C6H9KO8 (P21): theory against experiment

Volume: lab: 9.23 Å³/atom (296 K, diffraction) | calculated: r²SCAN+rVV10 8.78 Å³/atom